First-principles data

HSEsol gives a sheet of WMoSe4 a computed band gap of 2.13 eV.
DFT (PBE) gives La2YAlO6 in P3m1, trigonal a mean atomic volume of 14.3 Å^3/atom.
Buckingham (force field) gives rutile TiO2 in P42/mnm (-2% uniaxial strain along [100]) a mean atomic volume of 10.1 Å^3/atom. In the lab, unstrained TiO2 (P42/mnm) shows a volume of 10.41 Å³/atom (diffraction).
r2SCAN meta-GGA gives SrMnNiF7 in C2, monoclinic a max. atomic spin moment ms of 3.750 Bohr magnetons.
DFT (PBE) gives ordered Ga0.625Al0.375N in P3m1, trigonal a mean atomic volume of 11.3 Å^3/atom.
PBE+D3(BJ) predicts that ordered W0.5Mo0.5SSe in P-6m2, hexagonal (-3% biaxial strain in the (0001) plane) has a lowest zone-center optical phonon frequency (negative if imaginary) of 32.09 1/cm, an orientationally averaged electronic relative permittivity εr,∞ of 13.20 and a long-wavelength index of refraction (isotropic average) of 3.633.
DFT (PBEsol) predicts that MnFeAs in P4/nmm, tetragonal has a mean atomic volume of 12.8 Å^3/atom. Experiment gives it a volume of 14.00 Å³/atom (diffraction).
PET-OMAD-S (machine-learned potential) predicts that 2H-carborundum in P6_3mc, hexagonal (+1.6% biaxial strain in the (10-10) plane) has a mean atomic volume of 10.6 Å^3/atom. Experimentally, unstrained SiC (P63mc) has a volume of 10.34 Å³/atom (diffraction).
GFN1-xTB (tight binding) gives SbB5N6 in Amm2 (remark: without LO-TO splitting) an ω_max(Γ) of 1526 1/cm.
DFT (PBE) predicts that RbAsF6 in R-3 (on the lattice of KAsF6) has a bulk modulus K of 19 GPa.
vdW-DF-C09 gives CdCoO2 in Pmmm, orthorhombic (at 4.5 GPa) an electronic DOS in a window of about ±0.4 eV centered on the Fermi energy of 0.853 states/eV per atom and a max. atomic spin moment ms of 2.421 Bohr magnetons.
SevenNet-l3i5+D3(BJ) (machine-learned potential) predicts that ordered Hf0.25Zr0.25Ti0.5Se2 in C222, orthorhombic (remark: doubtful: it relaxed to a cell whose proportions differ from the given one's by over 8%) has a mean atomic volume of 22.3 Å^3/atom.
HSE06@PBE predicts that SnWO5 in Pmc2_1, orthorhombic (+2% uniaxial strain along [001], other dimensions held) has a computed band gap of 3.36 eV.
PBE+D3(BJ) gives Cu2ZnGeTe4 in I-42m a mean atomic volume of 27.5 Å^3/atom.
MACE-MPA-0+D3(BJ) (machine-learned potential) gives In7AlN8 in Cm a mean atomic volume of 15.0 Å^3/atom.
DFT (PBE) gives CuAu-ordered InGaSb2 in P-4m2 (-1.2% uniaxial strain along [100]) a computed band gap of 0.00 eV. As measured, unstrained Ga0.5In0.5Sb (alloy, F-43m) has a band gap of 0.43 eV.
SevenNet-0 (machine-learned potential) gives ordered TiTa0.5Nb0.5N2 in Pmm2, orthorhombic a bulk modulus K of 311 GPa.
DFT (PBEsol) gives fluorite-type terbium dihydride (-0.75% biaxial strain in the (111) plane) (remark: not the ground state) a lattice parameter a of 5.159 Å, a D_calc of 7.786 g cm⁻³, a mean NN distance of 2.232 Å, a d_min(Tb–first shell) of 2.232 Å, a maximum distance from Tb to its first-shell neighbors of 2.239 Å and a strain perpendicular to the (111) plane of 0.286 %. Experiment gives unstrained TbH2 (cubic, Fm-3m) a = 5.246 Å. Experiment gives unstrained TbH2 (fluorite, Fm-3m) a density of 7.4 g/cm³.
DFT (PBEsol) predicts that wurtzite MgSe in P63mc has a computed minimum direct band gap of 2.418 eV. Measurements on MgSe (zinc blende, F-43m) find a band gap of 4.05 eV (300 K).
optB88-vdW predicts that molybdenum mononitride in I4/mmm, tetragonal has an electronic DOS in a window of about ±0.2 eV centered on the Fermi energy of 0.455 states/eV per atom and a mean magnitude of the group velocity on the Fermi surface of 4.910 10⁵ m/s.
PET-OMAD-S+D3(BJ) (machine-learned potential) gives LiAlCl2Br2 in Cm, monoclinic a formation energy of -1.62 eV per atom.
MACE-MPA-0 (machine-learned potential) gives In3AsSb2 in Imm2, orthorhombic (-0.75% uniaxial strain along [100]) an energy difference ΔE with respect to the unstrained lattice of 0.303 meV per atom and a uniaxial stress (+ tensile, − compressive) of -0.386 GPa.
GW (G₀W₀@PBE) gives GeSi2 in C2/m a computed minimum direct band gap of 0.880 eV.
rigid-ion Morse (force field) gives ordered BaZr0.5Ti0.5O3 in P4mm, tetragonal (-1% uniaxial strain along [100]) a lowest zone-center optical phonon frequency (negative if imaginary) of 105.9 1/cm.
r2SCAN meta-GGA gives aluminium tantalate in Cmc2_1, orthorhombic a computed minimum direct band gap of 3.715 eV.
r2SCAN meta-GGA gives ordered Sc0.5Al0.5N in R-3m, rhombohedral (+1% uniaxial strain along [11-20]) an average transverse strain of -0.211 %.
vdW-DF2 gives TiHf2NbO8 in Cmm2, orthorhombic (remark: doubtful) an electronic DOS in a window of about ±0.4 eV centered on the Fermi energy of 0.320 states/eV per atom and a near-EF spin polarization of 56.70 %.
CHGNet 0.3.0+D3(BJ) (machine-learned potential) gives ordered Mg0.5Hg0.5I2 in P-4m2, tetragonal (+0.75% biaxial strain in the (001) plane) a mean atomic volume of 39.2 Å^3/atom.
AM05 predicts that V3O4 in Fd-3m, cubic (+1.2% biaxial strain in the (001) plane) has an electronic DOS in a window of about ±0.4 eV centered on the Fermi energy of 0.878 states/eV per atom, a near-EF spin polarization of 60.04 % and a max. atomic spin moment ms of 2.164 Bohr magnetons.
DFT-LDA gives CoNiO2 in P2/m, monoclinic (remark: doubtful) an electronic DOS in a window of about ±0.4 eV centered on the Fermi energy of 1.067 states/eV per atom.
DFT (PBEsol) gives Sc2InBN4 in P4/mmm, tetragonal a D_calc of 5.061 g cm⁻³, a mean NN distance of 1.841 Å, a lattice parameter a of 3.242 Å, a c lattice constant of 8.477 Å and a mean distance d_avg of the 6 nearest atoms from the B site of 2.038 Å.
SevenNet-l3i5 (machine-learned potential) predicts that Cs2AuBiBr6 in P4/mmm, tetragonal (at 1 GPa) has a mean atomic volume of 36.5 Å^3/atom.